With hybrid DFT (HSE06), we obtain for VMoSe3S (space group P3m1) a total magnetic moment per atom of 0.17 μB/atom.

With PBEsol+SOC, we obtain for L10 silver antimony telluride (remark: doubtful) a density of states N(E) averaged over approximately EF ± 0.2 eV of 0.455 states/eV per atom and an avg. Fermi velocity vF of 5.022 10⁵ m/s.

Calculations on Ta2Ru2IrCo3 (space group C2/m) with DFT (PBEsol) yield a density of states N(E) averaged over approximately EF ± 0.2 eV of 0.980 states/eV per atom.

Calculations on HfMoCo4 (space group F-43m) with DFT (PBE) yield a theoretical energy gap of 0.00 eV.

With DFT (PBE), we obtain for ordered CuAl0.5Ga0.5O2 (space group P-3m1) a C33 of 485.7 GPa and a C44 of 33.78 GPa.

With DFT (PBEsol), we obtain for antifluorite rubidium selenide (space group Fm-3m) (at 1 GPa) a cell volume per atom of 39.6 Å³ per atom. Experimentally, Rb2Se (Fm-3m) at ambient pressure has a volume of 42.97 Å³/atom (diffraction).

With DFT (r2SCAN), we obtain for rutile tin dioxide (space group P42/mnm) (at 5 GPa) (remark: without LO-TO splitting) a maximum zone-center phonon frequency (no LO-TO splitting) of 793 cm⁻¹. In the lab, SnO2 (rutile (cassiterite), P42/mnm) at ambient pressure shows a highest zone-centre phonon of 773 cm⁻¹ (Raman).

Calculations on GaBN2 (space group P3m1) with DFT (PBEsol) yield a direction-averaged hole mass mh (harmonic mean) of 0.755 m_e.

With DFT (r2SCAN), we obtain for ScAlN2 (space group P3m1) (remark: doubtful) an electron band mass of 1.22 m_e.

Calculations on NbNiSi (space group F-43m) with DFT (PBEsol) yield a cell volume per atom of 14.7 Å³ per atom.

Calculations on FeAs (iron arsenide) (space group Fm-3m) with AM05 (remark: not the ground state; doubtful: it includes the strain energy of another functional's geometry) yield a formation enthalpy of 0.31 eV per atom. As measured, FeAs (westerveldite, Pnma) has a formation enthalpy of -43.51 kJ/mol, or -0.2255 eV/atom (298.15 K).

With DFT (PBE), we obtain for cubic double perovskite Cs2NaBiI6 (+1.5% biaxial strain in the (111) plane) a cell volume per atom of 49.8 Å³ per atom.

With r²SCAN+D4, we obtain for CuHFCl (space group R3m) (+2% biaxial strain in the (0001) plane, other dimensions held) an E_strain of 4.053 meV atom⁻¹ and a mean in-plane stress (negative in compression) of 1.860 GPa.

With hybrid DFT (HSE06), we obtain for MgZn2O3 (space group P63mc) a theoretical energy gap of 3.00 eV. In experiments on MgZn2O3 (alloy, P63mc), the band gap is 3.99 eV (film, optical transmission).

Calculations on C15 ZrMo2 (space group Fd-3m) with DFT (PBEsol) yield a cell volume per atom of 17.8 Å³ per atom. As measured, ZrMo2 (Fd-3m) has a volume of 18.15 Å³/atom (diffraction).

With PBE+D3, we obtain for B1 strontium telluride (remark: without LO-TO splitting) a maximum zone-center phonon frequency (no LO-TO splitting) of 117 cm⁻¹.

Calculations on β-FeB (space group Pnma) (no spin) with DFT (PBE) yield a density of states N(E) averaged over approximately EF ± 0.2 eV of 1.292 states/eV per atom and a total energy with respect to the ferromagnetically initialised solution of 118.3 meV per Fe atom.

Calculations on Nb2CrN3 (space group Immm) with DFT (PBE) yield a theoretical energy gap of 0.00 eV.

With DFT (PBE), we obtain for V2TaNbO8 (space group Imm2) (-2.4% uniaxial strain along [010]) a density of states N(E) averaged over approximately EF ± 0.4 eV of 0.378 states/eV per atom, a spin polarisation of the electronic states near the Fermi level of 93.66 %, a largest local spin magnetic moment μ_spin of 1.760 Bohr magnetons, an E_strain of 8.452 meV atom⁻¹ and a uniaxial stress (tension positive) of -9.799 GPa.

With DFT (PBEsol), we obtain for Li3Fe3PdO8 (space group R-3m) (+0.8% biaxial strain in the (0001) plane) a cell volume per atom of 9.9 Å³ per atom.

With DFT (PBEsol), we obtain for BaFCl (space group P4/nmm) a lowest zone-centre optic mode frequency (negative when imaginary) of 80.79 cm⁻¹, a direction-averaged optical dielectric constant of 3.072, a directionally averaged long-wavelength refractive index of 1.753 and a ne − no of -0.013. Measurements on it find a refractive index of 1.64 (tetragonal, at 589 nm).

With hybrid DFT (HSE06), we obtain for an ultrathin sheet of GeBi2Te4 an E_vac − E_CBM of 4.07 eV.

With r²SCAN0, we obtain for C54 RuAl2 (-2% uniaxial strain along [100]) a theoretical energy gap of 1.23 eV. When unstrained RuAl2 (Fddd) is measured, the band gap is 0.3 eV (polycrystal, 95% dense, Arrhenius fit of resistivity above 500 K).

Calculations on Pb2Ti2P3F3 (space group Pmmm) (-3% biaxial strain in the (001) plane) with DFT (PBEsol) yield a density of states N(E) averaged over approximately EF ± 0.2 eV of 0.357 states/eV per atom, an E_strain of 19.46 meV atom⁻¹ and a mean in-plane stress (negative in compression) of -6.013 GPa.

With PET-OMat-S (machine-learned potential), we obtain for KMgSb (space group P4/nmm) (-2% biaxial strain in the (001) plane) a cell volume per atom of 31.8 Å³ per atom. Experimentally, unstrained KMgSb (P4/nmm) has a volume of 31.65 Å³/atom (diffraction).

Calculations on CaCNP (space group R3m) with DFT (r2SCAN) yield a theoretical energy gap of 1.83 eV.

With DFT (PBE), we obtain for Fe5Ni2 (space group C2/m) a density of states N(E) averaged over approximately EF ± 0.2 eV of 1.016 states/eV per atom, a spin polarisation of the electronic states near the Fermi level of -18.25 % and a largest local spin magnetic moment μ_spin of 2.399 Bohr magnetons.

Calculations on Sr2RuSnO6 (space group I4/m) (+1.6% biaxial strain in the (001) plane) with DFT (PBEsol) yield a total magnetic moment per atom of 0.20 μB/atom.

With AM05, we obtain for Cu6GaBi (space group P-6m2) (-1% biaxial strain in the (0001) plane) a density of states N(E) averaged over approximately EF ± 0.2 eV of 0.306 states/eV per atom.

Calculations on IrCo3Si4 (space group R3) with GFN1-xTB (tight binding) yield a B0 of 172 GPa.

With GLLB-SC, we obtain for ordered Cd0.25Zn0.75S0.5Se0.5 (space group P3m1) (-3.6% biaxial strain in the (0001) plane, other dimensions held) a direction-averaged hole mass mh (harmonic mean) of 0.431 m_e.

With DFT (PBEsol), we obtain for Mo4GaSe8 (space group F-43m) a unit cell dimension a of 10.12 Å, a mass per unit volume of 6.949 g/cc and an avg. NN distance rNN of 2.440 Å. Measurements on Mo4GaSe8 (F-43m) find a = 10.175 Å (300 K, X-ray powder diffraction).